When Ba2LaNbO6 (space group I4/m) (+1.6% uniaxial strain along [100], other dimensions held) is calculated with r2SCAN+rVV10, the energy relative to the unstrained cell is 2.362 meV/atom and the uniaxial stress, positive in tension is 2.912 GPa.
We ran r2SCAN+D3(BJ)-ATM on the calcium zinc magnesium oxide CaZnMg2O4 (space group Pmm2, No. 25) and found that its highest zone-centre vibration of the computed cell is 585.1 cm⁻¹ and its energy of mixing from CaMgO2 and ZnMgO2 in the Pmmn structure is 32.64 meV/atom.
We ran PBEsol on the tungsten ruthenium nitride WRuN2 (space group P3m1, No. 156) and found that its density is 11.65 g/cm³, its mean distance to the nearest neighbour is 2.004 Å, its lattice constant a is 2.837 Å, its lattice constant c is 6.398 Å and its mean distance from the Ru site to its 4 nearest neighbours is 1.991 Å.
When Fe9AlZn2 (space group P-3m1) is calculated with HSE06, the volume is 13 Å³/atom.
We ran r2SCAN on KBe4As3 (space group P4/mmm) and found that its hole mass (harmonic mean over directions) is 0.285 m_e.
We ran MACE-MPA-0 (machine-learned potential) on LaAuAl intermetallic (space group C2/m, No. 12) and found that its shear modulus (Hill average) is 16.37 GPa, its Young's modulus (Hill average) is 43.54 GPa, its Poisson's ratio (Hill average) is 0.330, its longitudinal speed of sound in a polycrystal is 2.846 km/s, its transverse speed of sound in a polycrystal is 1.433 km/s and its elastic Debye temperature is 163.2 K.
When W3Cr intermetallic (space group Pm-3n, No. 223) is calculated with PBEsol, the shear modulus (Hill average) is 149.3 GPa, the Young's modulus (Hill average) is 385.9 GPa, the elastic constant C11 is 639.2 GPa, the elastic constant C12 is 145.4 GPa, the elastic constant C44 is 105.3 GPa and the Poisson's ratio (Hill average) is 0.293.
When Rh6Y2BC (space group Fm-3m, No. 225) is calculated with r2SCAN, the volume is 14 Å³/atom.
We ran r2SCAN on perovskite MgKF3 (space group Pm-3m, No. 221) and found that its mean lattice thermal conductivity at 300 K is 7.155 W/(m K) and its mean lattice thermal conductivity at 300 K with a single isotope of each element is 7.220 W/(m K). Measurements on it find a thermal conductivity of 10 W/(m K) (295 K).
When Ga2BeTe3Se (space group P1, No. 1) is calculated with r2SCAN, the formation energy is -0.5 eV/atom.
When the platinum germanide PtGe (space group C2/m, No. 12) (at 2 GPa) is calculated with PBEsol, the density of states within about 0.2 eV of the Fermi level is 0.405 states/eV per atom.
When SrB2PtO6 (space group R-3, No. 148) (at 6 GPa) is calculated with PBEsol, the static dielectric constant is 8.